Computed values

| Crystal | Symmetry | Case | observed | Theory | Remark | Result |
|---|---|---|---|---|---|---|
| orthorhombic NiTiSi | #62 | +1% (001) biaxial strain | - | r2SCAN meta-GGA | - | density of states within about 0.4 eV of the Fermi level 0.491 states/eV per atom |
| manganese(II) oxide | #166 | biaxially strained by -1.5% in the (0001) plane, cell otherwise fixed | - | GGA-PBEsol | - | electron effective mass 1.00 m_e |
| lanthanum yttrium oxide | #156 | 10 GPa | - | HSE06@PBE | - | calculated band gap 5.86 eV |
| ZrHfS4 | #164 | - | - | PBE+D3(BJ) | - | density 5.087 g/cm³; mean distance to the nearest neighbour 2.546 Å; lattice constant a 3.616 Å; lattice constant c 11.47 Å; mean distance from the Zr site to its 6 nearest neighbours 2.553 Å |
| SnPbBa2O6 | #123 | - | - | MS2 | doubtful | density of states within about 0.2 eV of the Fermi level 0.197 states/eV per atom |
| CZTSe | #121 | - | a = 5.681, c = 11.34 Å (stannite, 300 K), density 5.67 g/cm³ (stannite, 298 K) | GGA-PBEsol | - | lattice constant a 5.666 Å; lattice constant c 11.32 Å; density 5.730 g/cm³; mean distance to the nearest neighbour 2.420 Å; shortest distance from Zn to its first shell of neighbours 2.461 Å; longest distance from Zn to its first shell of neighbours 2.461 Å |
| SbGa2P3 | I-4m2 | - | - | r2SCAN meta-GGA | - | density of states within about 0.2 eV of the Fermi level 0.355 states/eV per atom |
| Mg4P2Se | #123 | - | - | DFT-LDA | doubtful: the cell is unstable against strain in DFT | elastic constant C11 126.7 GPa; elastic constant C12 20.75 GPa; elastic constant C13 26.46 GPa; elastic constant C33 149.6 GPa; elastic constant C44 30.97 GPa |
| GaAl2 | P-3m1 | - | - | GGA-PBEsol | - | volume 16.5 Å³/atom |
| Ni2CaAs2 | #139 | - | - | SevenNet-0 (machine-learned potential) | - | volume 16.7 Å³/atom |
| MoWS3Se | #156 | +0.8% (0001) biaxial strain | - | PBE+D3(BJ) | - | volume 18.1 Å³/atom |
| As4SeS | #7 | - | - | r2SCAN+D3(BJ) | - | lattice constant a 6.389 Å; lattice constant b 10.75 Å; lattice constant c 3.892 Å; density 5.153 g/cm³; mean distance to the nearest neighbour 2.351 Å; β of the conventional cell 98.17 ° |
| hcp Cu | P63/mmc | +2% biaxial strain in the (0001) plane | - | r2SCAN meta-GGA | - | lowest optical phonon at the zone centre (negative if imaginary) 121.3 cm⁻¹ |
| Sn3Sb4 | #176 | - | - | GGA-PBEsol | without LO-TO splitting | highest zone-center phonon 120 cm-1 |
| Bi2Hg3 | #224 | - | - | PET-MAD-S 1.6 (machine-learned potential) | - | bulk modulus 37 GPa |
| CaAl2TiO6 | P4/mmm | - | - | rigid-ion Morse (force field) | - | bulk modulus 196 GPa |
| Cd3S2Se | #164 | - | - | HSE06 hybrid DFT | - | calculated smallest direct gap 1.407 eV |
| perovskite TaSrNO2 | #140 | - | optical gap 2.1 eV (perovskite, powder, from absorption onset wavelength, diffuse reflectance) | HSE06@PBE | - | calculated smallest direct gap 2.246 eV |
| aluminum antimonide | #123 | - | AlSb (F-43m): volume 28.86 Å³/atom (diffraction) | r2SCAN meta-GGA | - | volume 25.5 Å³/atom |
| Mo2SSe3 | - | free-standing 2D crystal | - | GFN1-xTB (tight binding) | - | mean in-plane Young's modulus of the sheet 75.34 N/m |
| Cu4ScGa3O8 | P-3m1 | - | - | GGA-PBEsol | - | volume 11.4 Å³/atom |
| SnGeTe2 | #8 | shear strain of +2.4% between the [001] and [010] directions | - | GW (G₀W₀@PBE) | - | calculated band gap 0.16 eV |
| Ge2STe | Cm | - | - | GGA-PBEsol | doubtful | hole mass (harmonic mean over directions) 0.071 m_e |
| CaSi6N8 | #44 | - | - | GGA-PBEsol | - | volume 11.8 Å³/atom |
| GaNbCGe | P3m1 | - | - | GGA-PBEsol | - | formation energy 0.51 eV/atom |
| PtTaS4 | #10 | 1.5 GPa | - | r2SCAN+D3(BJ) | - | longest distance from Pt to its first shell of neighbours 2.419 Å; change in volume -3.659 % |
| PZT 50/50 | #99 | -2.4% (001) biaxial strain | - | GGA-PBEsol | - | lowest optical phonon at the zone centre (negative if imaginary) 41.25 cm⁻¹ |
| WGeSi | #107 | - | - | GGA-PBE | - | lattice constant a 3.284 Å; lattice constant c 8.075 Å; density 10.85 g/cm³; mean distance to the nearest neighbour 2.646 Å |
| HfSiS | #129 | +2% (001) biaxial strain | - | MACE-MPA-0 (machine-learned potential) | - | energy relative to the unstrained cell 12.79 meV/atom; mean in-plane stress, positive in tension 5.976 GPa |
| Mn3CaBa2O9 | #35 | - | - | PBE+U | - | volume 12.6 Å³/atom |
| BiAgKCsBr6 | #216 | +2.25% (110) biaxial strain | - | GLLB-SC | - | hole mass (harmonic mean over directions) 0.392 m_e |
| ScInAl2O6 | P-3m1 | at 9 GPa | - | GGA-PBEsol | - | static dielectric constant 12.1 |